Computed values

* Al<sub>2</sub>AsSb (R3m, no. 160): PBE bulk modulus K 56 GPa
* gamma-titanium aluminide (P4/mmm, no. 123), 3 GPa: PBEsol change in cell volume -2.339 %
* KSbS2 (R-3m): HSE06@PBE theoretical VBM–CBM gap 1.55 eV [measured: KSbS2 (C2/c): band gap = 1.67 eV (polycrystal, 300 K, database entry flagged as not calculated)]
* Mg<sub>3</sub>Zn (Pm-3m, no. 221): rev-vdW-DF2 theoretical VBM–CBM gap 0.00 eV
* TaNb<sub>3</sub>C<sub>2</sub>N<sub>2</sub> (Cm, no. 8): LDA formation energy from the elements -0.91 eV atom⁻¹
* Ti2MoNiSi4 (Pm): PBEsol a-axis length 4.772 Å, b-axis lattice constant 3.551 Å, unit-cell edge length c 6.638 Å, crystal density 5.417 g/cm^3, mean distance to the closest neighbouring atom 2.373 Å, ∠(a, c) of the conventional cell 98.78 deg
* TaCu (P4/mmm): PBEsol near-Fermi-level density of states (DOS, window half-width ≈ 0.2 eV) 0.845 states/eV per atom, Fermi-surface average of v<sub>F</sub> 5.252 10⁵ m/s, Voigt–Reuss–Hill shear modulus 62.26 GPa, Hill-averaged Young's modulus 168.9 GPa, elastic constant C<sub>11</sub> 270.9 GPa, elastic constant C<sub>12</sub> 169.9 GPa
* HfZrN2Br2, sheet, +6% uniaxial strain in its plane, at right angles to a shortest lattice vector, other dimensions held: PBEsol electron effective mass m* 0.65 m₀
* In<sub>4</sub>PAs<sub>3</sub> (Cmm2, no. 35): PBE distance from As to its farthest first-shell neighbor 2.678 Å
* beta-tridymite silica (P6<sub>3</sub>/mmc, no. 194): PBEsol V/N 17.4 Å³/atom [measured: volume = 15.23 Å³/atom (diffraction)]
* Fe<sub>3</sub>Cu<sub>3</sub>Sn<sub>2</sub> (P-6m2, no. 187): MACE-MPA-0 (machine-learned potential) Voigt–Reuss–Hill shear modulus 39.29 GPa, Hill-averaged Young's modulus 105.1 GPa, elastic constant C<sub>11</sub> 158.0 GPa, elastic constant C<sub>12</sub> 89.02 GPa, elastic constant C<sub>13</sub> 75.95 GPa, elastic constant C<sub>33</sub> 171.2 GPa
* GaBN2 (Pmm2): PBE0@PBE theoretical VBM–CBM gap 4.45 eV